First-principles data

[r2SCAN meta-GGA] InAlPSb [P3m1], -1.6% equibiaxial strain in (10-10): cell parameter along the c axis = 6.964 Å, theoretical density = 4.579 g/cm^3, mean nearest-neighbour distance = 2.538 Å, distance from aluminum to the closest atom in its first coordination shell = 2.492 Å, maximum distance from Al to its first-shell neighbors = 2.630 Å, strain component in the direction normal to (10-10) = 1.185 %
[DFT (PBE)] Cs2Cd2Cl3Br3 [P-6m2], +3% equibiaxial strain in (10-10): cell parameter along the c axis = 6.965 Å, theoretical density = 3.800 g/cm^3, mean nearest-neighbour distance = 2.950 Å, distance from chlorine to the closest atom in its first coordination shell = 2.673 Å, maximum distance from Cl to its first-shell neighbors = 2.688 Å, strain component in the direction normal to (10-10) = -1.756 %
[DFT (PBEsol)] CdZn4S5 [R3m], -1.2% equibiaxial strain in (10-10): cell parameter along the c axis = 47.01 Å, theoretical density = 4.434 g/cm^3, mean nearest-neighbour distance = 2.323 Å, distance from zinc to the closest atom in its first coordination shell = 2.299 Å, maximum distance from Zn to its first-shell neighbors = 2.341 Å, strain component in the direction normal to (10-10) = 1.118 %
[DFT (PBEsol)] Si3C [R3m], at 15 GPa (remark: doubtful): cell parameter along the c axis = 17.96 Å
[DFT (PBEsol)] SrLaGaO4 [I4mm], -0.5% equibiaxial strain in (100): cell parameter along the c axis = 12.43 Å, theoretical density = 6.532 g/cm^3, mean nearest-neighbour distance = 2.096 Å, distance from oxygen to the closest atom in its first coordination shell = 1.916 Å, maximum distance from O to its first-shell neighbors = 2.395 Å, strain component in the direction normal to (100) = 0.411 %; vs experiment: unstrained SrLaGaO4 (K2NiF4 type, I4/mmm): density 6.388 g/cm³
[DFT (PBEsol)] Hg3SeTe2 [I-4m2] (remark: doubtful): cell parameter along the c axis = 19.00 Å
[DFT (PBE)] ScAlN2 [R-3m], -1% biaxial strain in the (11-20) plane: cell parameter along the c axis = 14.68 Å, theoretical density = 4.213 g/cm^3, mean nearest-neighbour distance = 2.104 Å, distance from nitrogen to the closest atom in its first coordination shell = 2.073 Å, maximum distance from N to its first-shell neighbors = 2.204 Å, strain component in the direction normal to (11-20) = 0.480 %
[r2SCAN meta-GGA] D023 HfAl3, +1.5% equibiaxial strain in (100): cell parameter along the c axis = 17.31 Å, theoretical density = 6.263 g/cm^3, mean nearest-neighbour distance = 2.820 Å, distance from aluminum to the closest atom in its first coordination shell = 2.819 Å, maximum distance from Al to its first-shell neighbors = 3.025 Å, strain component in the direction normal to (100) = -0.794 %; vs experiment: unstrained HfAl3 (I4/mmm): a = 3.988, c = 17.157 Å (diffraction); unstrained HfAl3 (I4/mmm): density 6.31 g/cm³ (X-ray)
[DFT (PBEsol)] Cd3Mn2Te5 [R-3m], under uniaxial strain of +1.5% in the [11-20] direction (remark: not the ground state): cell parameter along the c axis = 50.77 Å, theoretical density = 7.093 g/cm^3, mean nearest-neighbour distance = 2.877 Å, distance from cadmium to the closest atom in its first coordination shell = 2.922 Å, maximum distance from Cd to its first-shell neighbors = 3.104 Å, average strain perpendicular to the loading direction = -0.423 %
[DFT (PBE)] Ge5Si7 [P3m1], -0.5% equibiaxial strain in (10-10): cell parameter along the c axis = 19.38 Å, theoretical density = 3.597 g/cm^3, mean nearest-neighbour distance = 2.394 Å, distance from silicon to the closest atom in its first coordination shell = 2.371 Å, maximum distance from Si to its first-shell neighbors = 2.428 Å, strain component in the direction normal to (10-10) = 0.208 %
[DFT (PBEsol)] MnFe3 [R-3m], -0.5% equibiaxial strain in (11-20): cell parameter along the c axis = 2.388 Å, theoretical density = 8.549 g/cm^3, mean nearest-neighbour distance = 2.388 Å, distance from manganese to the closest atom in its first coordination shell = 2.388 Å, maximum distance from Mn to its first-shell neighbors = 2.425 Å, strain component in the direction normal to (11-20) = 0.368 %
[DFT (PBE)] NaBiH6 [R-3], -1.5% equibiaxial strain in (0001): cell parameter along the c axis = 15.12 Å, theoretical density = 3.609 g/cm^3, mean nearest-neighbour distance = 1.961 Å, distance from bismuth to the closest atom in its first coordination shell = 1.914 Å, maximum distance from Bi to its first-shell neighbors = 1.914 Å
[DFT (PBE)] BaPbTi2O6 [P4mm] (remark: doubtful): cell parameter along the c axis = 4.720 Å
[DFT (PBEsol)] Tl3AsS3 [R3m], -1% equibiaxial strain in (11-20): cell parameter along the c axis = 6.905 Å, theoretical density = 7.327 g/cm^3, mean nearest-neighbour distance = 2.581 Å, distance from arsenic to the closest atom in its first coordination shell = 2.266 Å, maximum distance from As to its first-shell neighbors = 2.271 Å, strain component in the direction normal to (11-20) = 0.935 %; vs experiment: unstrained Tl3AsS3 (ellisite, R3m): a = 9.571, c = 6.989 Å (hexagonal axes, X-ray diffraction), density 7.1 g/cm³ (synthetic)
[DFT (PBE)] Mo3InSe3 [P63/m], under uniaxial strain of -1.5% in the [11-20] direction: cell parameter along the c axis = 4.517 Å, theoretical density = 6.633 g/cm^3, mean nearest-neighbour distance = 2.734 Å, distance from selenium to the closest atom in its first coordination shell = 2.618 Å, maximum distance from Se to its first-shell neighbors = 2.712 Å, average strain perpendicular to the loading direction = 0.431 %; vs experiment: unstrained Mo3InSe3 (P63/m): a = 8.88, c = 4.49 Å
[DFT (PBEsol)] CsSnI2Br perovskite [P4/mmm], under uniaxial strain of -0.75% in the [100] direction: cell parameter along the c axis = 5.756 Å, theoretical density = 4.452 g/cm^3, mean nearest-neighbour distance = 3.224 Å, distance from bromine to the closest atom in its first coordination shell = 2.878 Å, maximum distance from Br to its first-shell neighbors = 2.878 Å, average strain perpendicular to the loading direction = 0.065 %
[DFT (PBE)] LaZnPO [P4/nmm], +1% equibiaxial strain in (100): cell parameter along the c axis = 9.041 Å, theoretical density = 5.610 g/cm^3, mean nearest-neighbour distance = 2.432 Å, distance from oxygen to the closest atom in its first coordination shell = 2.371 Å, maximum distance from O to its first-shell neighbors = 2.388 Å, strain component in the direction normal to (100) = -0.458 %; vs experiment: unstrained LaZnPO (tetragonal, isostructural with LaFePO, P4/nmm): a = 4.042, c = 8.906 Å (300 K, powder XRD)
[DFT (PBE)] Zn4GeSiO8 [I-4], under uniaxial strain of +2% in the [110] direction: cell parameter along the c axis = 6.548 Å, theoretical density = 4.752 g/cm^3, mean nearest-neighbour distance = 1.795 Å, distance from germanium to the closest atom in its first coordination shell = 1.778 Å, maximum distance from Ge to its first-shell neighbors = 1.780 Å, average strain perpendicular to the loading direction = -0.693 %
[DFT (PBE)] alpha-GaN, +0.8% equibiaxial strain in (10-10): cell parameter along the c axis = 5.286 Å, theoretical density = 5.842 g/cm^3, mean nearest-neighbour distance = 1.971 Å, distance from gallium to the closest atom in its first coordination shell = 1.971 Å, maximum distance from Ga to its first-shell neighbors = 1.987 Å, strain component in the direction normal to (10-10) = -0.461 %; vs experiment: unstrained GaN (wurtzite, P63mc): a = 3.19, c = 5.189 Å (298 K), density 6.15 g/cm³
[DFT (PBEsol)] ZnTlGaO4 [R3m], +1.5% equibiaxial strain in (10-10): cell parameter along the c axis = 26.37 Å, theoretical density = 7.705 g/cm^3, mean nearest-neighbour distance = 2.007 Å, distance from gallium to the closest atom in its first coordination shell = 1.941 Å, maximum distance from Ga to its first-shell neighbors = 1.978 Å, strain component in the direction normal to (10-10) = -1.743 %
[PBE+D3(BJ)] Sn4ZrSe10 [P-3m1] (remark: doubtful): cell parameter along the c axis = 30.08 Å
[DFT (PBE)] 14H-SiC, -1.5% equibiaxial strain in (10-10): cell parameter along the c axis = 34.90 Å, theoretical density = 3.252 g/cm^3, mean nearest-neighbour distance = 1.876 Å, distance from carbon to the closest atom in its first coordination shell = 1.875 Å, maximum distance from C to its first-shell neighbors = 1.891 Å, strain component in the direction normal to (10-10) = 0.509 %; vs experiment: unstrained SiC (4-layer polytype, P63mc): density 3.2 g/cm³ (ceramic, sintered, mixed 4H/6H, powder with 1.69 wt% O); unstrained SiC (P3m1): a = 3.08, c = 35.277 Å (diffraction)
[DFT (PBEsol)] CrNbS2O10 [P4], under uniaxial strain of +2% in the [100] direction: cell parameter along the c axis = 3.815 Å, theoretical density = 3.800 g/cm^3, mean nearest-neighbour distance = 1.580 Å, distance from niobium to the closest atom in its first coordination shell = 1.897 Å, maximum distance from Nb to its first-shell neighbors = 2.061 Å, average strain perpendicular to the loading direction = -0.137 %
[DFT (PBEsol)] MnSe [P63/mmc], +1.5% equibiaxial strain in (10-10): cell parameter along the c axis = 6.139 Å, theoretical density = 6.162 g/cm^3, mean nearest-neighbour distance = 2.607 Å, distance from selenium to the closest atom in its first coordination shell = 2.607 Å, maximum distance from Se to its first-shell neighbors = 2.632 Å, strain component in the direction normal to (10-10) = -1.074 %; vs experiment: unstrained MnSe (NiAs type, P63/mmc): a = 3.87, c = 6.3 Å (powder, 4.2 K, neutron diffraction); unstrained MnSe (cubic, Fm-3m): density 5.45 g/cm³ (298 K)
[DFT (PBEsol)] BaPbSn2O6 [P4/mmm], under uniaxial strain of -0.5% in the [100] direction: cell parameter along the c axis = 8.214 Å, theoretical density = 8.157 g/cm^3, mean nearest-neighbour distance = 2.215 Å, distance from tin to the closest atom in its first coordination shell = 2.032 Å, maximum distance from Sn to its first-shell neighbors = 2.075 Å, average strain perpendicular to the loading direction = 0.125 %
[DFT (PBE)] MnFeAs [P-62m], -1.5% biaxial strain in the (10-10) plane: cell parameter along the c axis = 3.292 Å, theoretical density = 7.965 g/cm^3, mean nearest-neighbour distance = 2.411 Å, distance from arsenic to the closest atom in its first coordination shell = 2.333 Å, maximum distance from As to its first-shell neighbors = 2.571 Å, strain component in the direction normal to (10-10) = 1.448 %; vs experiment: unstrained MnFeAs (P-62m): a = 6.263, c = 3.544 Å (diffraction)
[r2SCAN meta-GGA] ThPt2Si2 [I4/mmm], -3.6% biaxial strain in the (100) plane: cell parameter along the c axis = 9.549 Å, theoretical density = 13.01 g/cm^3, mean nearest-neighbour distance = 2.515 Å, distance from thorium to the closest atom in its first coordination shell = 3.102 Å, maximum distance from Th to its first-shell neighbors = 3.298 Å, strain component in the direction normal to (100) = 3.793 %
[DFT (PBEsol)] alpha-rhombohedral B, -0.8% equibiaxial strain in (10-10): cell parameter along the c axis = 12.40 Å, theoretical density = 2.541 g/cm^3, mean nearest-neighbour distance = 1.713 Å, distance from boron to the closest atom in its first coordination shell = 1.655 Å, maximum distance from B to its first-shell neighbors = 1.992 Å, strain component in the direction normal to (10-10) = 0.271 %; vs experiment: unstrained B (R-3m): a = 4.916, c = 12.575 Å (powder X-ray diffraction); unstrained B (amorphous): density 2.3 g/cm³ (298 to 300 K)
[DFT (PBE)] MgZn3O4 [I-42m], -3% equibiaxial strain in (100): cell parameter along the c axis = 8.949 Å, theoretical density = 4.907 g/cm^3, mean nearest-neighbour distance = 1.980 Å, distance from oxygen to the closest atom in its first coordination shell = 1.973 Å, maximum distance from O to its first-shell neighbors = 1.993 Å, strain component in the direction normal to (100) = 4.165 %
[DFT (PBEsol)] Gd2AuSn4 [P-4m2], under uniaxial strain of +2.4% in the [100] direction: cell parameter along the c axis = 8.945 Å, theoretical density = 9.124 g/cm^3, mean nearest-neighbour distance = 2.953 Å, distance from gadolinium to the closest atom in its first coordination shell = 2.966 Å, maximum distance from Gd to its first-shell neighbors = 3.697 Å, average strain perpendicular to the loading direction = -0.899 %
[DFT (PBE)] Pd4SiGe3 [I4mm], under uniaxial strain of -1.6% in the [100] direction: cell parameter along the c axis = 10.43 Å, theoretical density = 8.932 g/cm^3, mean nearest-neighbour distance = 2.563 Å, distance from palladium to the closest atom in its first coordination shell = 2.504 Å, maximum distance from Pd to its first-shell neighbors = 3.034 Å, average strain perpendicular to the loading direction = 0.368 %
[DFT (PBE)] NaLiNb2O6 [R3], +0.8% biaxial strain in the (11-20) plane: cell parameter along the c axis = 14.13 Å, theoretical density = 4.337 g/cm^3, mean nearest-neighbour distance = 1.957 Å, distance from sodium to the closest atom in its first coordination shell = 2.348 Å, maximum distance from Na to its first-shell neighbors = 2.542 Å, strain component in the direction normal to (11-20) = -0.482 %